* KNbO3 [Pm-3m, No. 221], at 4 GPa: HSE06+BSE refractive index at 589 nm including excitonic effects 2.587 [experiment: KNbO3 (Amm2) at ambient pressure: refractive index = 2.33 (at 633 nm)]
* Nb2O5 [Pmma, No. 51]: HSE06+BSE refractive index at 589 nm including excitonic effects 2.663 [experiment: Nb2O5 (B, C2/c): refractive index = 2.64 (at 632.8 nm)]
* LiZrNO [Pmmn]: HSE06+BSE refractive index at 589 nm including excitonic effects 2.621
* PbZrO3 [Amm2], +3% shear strain between [100] and [010]: G0W0+BSE refractive index at 589 nm including excitonic effects 2.550 [experiment: unstrained PbZrO3 (Pbam): refractive index = 2.2 (at 589 nm, greatest principal value)]
* Ruddlesden-Popper Ba2ZrO4 [I4/mmm], +4.5% shear strain between [001] and [100]: HSE06+BSE refractive index at 589 nm including excitonic effects 2.169
* LaYO3 [P-6m2, No. 187], +0.8% biaxial strain in the (0001) plane: HSE06+BSE refractive index at 589 nm including excitonic effects 1.929
* Ga5AlB2N8 [P3m1, No. 156]: HSE06+BSE refractive index at 589 nm including excitonic effects 2.342
* Mg3ZnO4 [Cmmm], on the lattice of Mg3MnO4: HSE06+BSE refractive index at 589 nm including excitonic effects 1.876
* LiNbO3-type ZnGeO3 [R3c]: HSE06+BSE refractive index at 589 nm including excitonic effects 2.052
* Ge2N2O [Cmc21, No. 36], +2.25% shear strain between [100] and [010]: HSE06+BSE refractive index at 589 nm including excitonic effects 2.086 [experiment: Ge2N2O (phase not stated): refractive index = 1.8 (film, GeO2 layer nitrided by long ammonia anneal)]
* CaGe4O9 [C2, No. 5], +1% biaxial strain in the (010) plane: G0W0+BSE refractive index at 589 nm including excitonic effects 1.859
* Ca2PbO4 [I4/mmm, No. 139]: G0W0+BSE refractive index at 589 nm including excitonic effects 2.235
* Be2SbN3 [Cmc21, No. 36]: HSE06+BSE refractive index at 589 nm including excitonic effects 2.475
* MgZnS2 [P-4m2, No. 115]: G0W0+BSE refractive index at 589 nm including excitonic effects 2.261
* orthorhombic MgSiN2, -0.8% uniaxial strain along [001]: HSE06+BSE refractive index at 589 nm including excitonic effects 2.149
* LaAlO3 [P21/m, No. 11]: HSE06+BSE refractive index at 589 nm including excitonic effects 1.933 [experiment: LaAlO3 (R-3c): refractive index = 2 (at 1240 nm, spectroscopic ellipsometry)]